double perovskite TaScBa$_2$O$_6$ by TM -> calculated minimum direct band gap 3.188 eV [experiment: band gap 4.66 eV (powder, diffuse reflectance)]
triclinic Ga$_2$CoSSe$_3$ (space group P1) by PBEsol (remark: not the ground state) -> enthalpy of formation -0.42 eV/atom
monoclinic In$_5$AgAuCu$_5$ (space group Cm) by SevenNet-l3i5 (machine-learned potential) (remark: without LO-TO splitting) -> highest-frequency Γ mode without LO–TO splitting 215 cm-1
monoclinic AgLaCaSe$_3$ (space group P2$_1$/m) by PBEsol -> electron band mass 0.46 m0
rhombohedral Fe$_2$Sb$_3$ (space group R$\bar{3}$c) by PBEsol+DMFT -> long-time d-shell moment in the paramagnet (maximum over sites) 0.432 μB, largest instantaneous d-shell magnetic moment 1.743 μB, QP mass enhancement 1.509
tetragonal ZnHg$_2$CdTe$_4$ (space group I$\bar{4}$) by PBEsol -> enthalpy of formation -0.26 eV/atom
monoclinic ZnWO$_4$ (zinc tungstate) (space group P2/c) by HSE06 -> calculated energy band gap 4.48 eV
triclinic ordered PdSe$_{0.875}$S$_{0.125}$ (space group P1), pressure: 4.5 GPa by r2SCAN -> largest Pd–ligand distance in the first coordination shell 2.460 angstrom, relative volume variation -3.769 %
rhombohedral In$_4$NAs$_2$Sb (space group R3m), -3% uniaxial strain parallel to [0001] by optB88-vdW -> calculated energy band gap 0.00 eV
monoclinic B$_5$N$_3$As$_2$ (space group Cm) by r2SCAN -> a 9.553 angstrom, b 2.907 angstrom, c-axis lattice parameter 7.165 angstrom, crystallographic density D$_x$ 4.704 g/cc, ⟨d$_{NN}$⟩ 1.676 angstrom, lattice angle β of the conventional cell 119.2 degrees
Li2Ga2S3Te (space group C2) by PBEsol -> Voigt–Reuss–Hill shear modulus 19.11 GPa, Hill Young's modulus E$_H$ 49.61 GPa, Poisson's ratio (Voigt–Reuss–Hill average) 0.298, longitudinal acoustic velocity (polycrystalline average) 4.296 km s⁻¹, transverse elastic wave velocity in the polycrystal 2.305 km s⁻¹
α-cristobalite silica by PBEsol -> a 5.047 angstrom, c-axis lattice parameter 7.038 angstrom, crystallographic density D$_x$ 2.226 g/cc, ⟨d$_{NN}$⟩ 1.620 angstrom [experiment: a = 4.971, c = 6.928 Å (α-cristobalite), density 2.3 g/cm³ (low cristobalite, 296 K)]
monoclinic SnHgAg$_2$Se$_3$Te (space group Cm) by N12 -> lowest zone-center optical phonon frequency (negative if imaginary) 23.46 cm-1
cubic SnCrSrCdO$_6$ (space group F$\bar{4}$3m) by PBEsol -> total magnetic moment per atom 0.19 μ_B/atom
tetragonal Mg$_4$Na$_2$KCsAs$_4$ (space group I4mm) by HSE06 -> enthalpy of formation -0.73 eV/atom
tetragonal Pt$_3$NiSr$_2$Si$_4$ (space group P$\bar{4}$m2) by PBEsol -> enthalpy of formation -0.87 eV/atom